Simulation summary

[rev-vdW-DF2] PdCo7 (Fmmm): density of states N(E) averaged over approximately E_F ± 0.2 eV = 1.130 states/eV per atom, spin polarisation in the vicinity of the Fermi level = -73.68 %, highest spin magnetic moment among all atomic sites = 1.662 Bohr magnetons
[PBEsol] rhombohedral InAl4N5 (R-3m, #166), -2.25% equibiaxial strain in (0001), other strain components zero: total (electronic + ionic) dielectric constant = 19.1
[PET-OMat-S (machine-learned potential)] In (I4/mmm): volume per atom = 27.5 A^3/atom [expt.: volume = 26.02 Å³/atom (diffraction)]
[PET-OMAD-S (machine-learned potential)] GeBiSbTe4, 2D slab, -1% equibiaxial in-plane strain (remark: without LO-TO splitting): maximum zone-center phonon frequency (no LO-TO splitting) = 180 cm⁻¹
[r2SCAN] monoclinic Pb5SnS4Se2 (C2/m, #12): calculated E_gap = 0.51 eV
[PBE+D3(BJ)] rhombohedral PbMnI4 (R-3m, #166), (0001) plane strained biaxially by -0.5%: relative change in the (0001) interplanar spacing = 0.353 %
[PBEsol] orthorhombic TiSO5 (Pnma, #62), under +4.5% shear between [100] and [001]: calculated E_gap = 2.09 eV
[PBE] trigonal InGaAlSb3 (P3m1, #156): volume per atom = 32.5 A^3/atom
[PBE+D3(BJ)] In2SeS (P3m1), at 3 GPa: lattice parameter along the a axis = 3.879 Å, cell length c = 15.69 Å, calculated density = 5.532 g/cc, mean NN distance = 2.567 Å, shortest S–neighbor distance in the first coordination shell = 2.519 Å, longest S–X distance (X = first-shell neighbor) = 2.520 Å
[PBEsol] cubic Al3InP4 (P-43m, #215), +1% equibiaxial strain in (001), other strain components zero: mean NN distance = 2.411 Å, shortest Al–neighbor distance in the first coordination shell = 2.394 Å, longest Al–X distance (X = first-shell neighbor) = 2.394 Å
[r2SCAN] zinc-blende HgSe (F-43m, #216), pressure: 0.5 GPa (remark: without LO-TO splitting): maximum zone-center phonon frequency (no LO-TO splitting) = 119 cm⁻¹ [expt.: HgSe (F-43m) at ambient pressure: highest zone-centre phonon = 132 cm⁻¹ (far-infrared reflectivity)]
[PET-OMat-S (machine-learned potential)] rhombohedral ScTlSe2 (R-3m, #166): lowest zone-center optical phonon frequency (negative if imaginary) = 41.97 cm⁻¹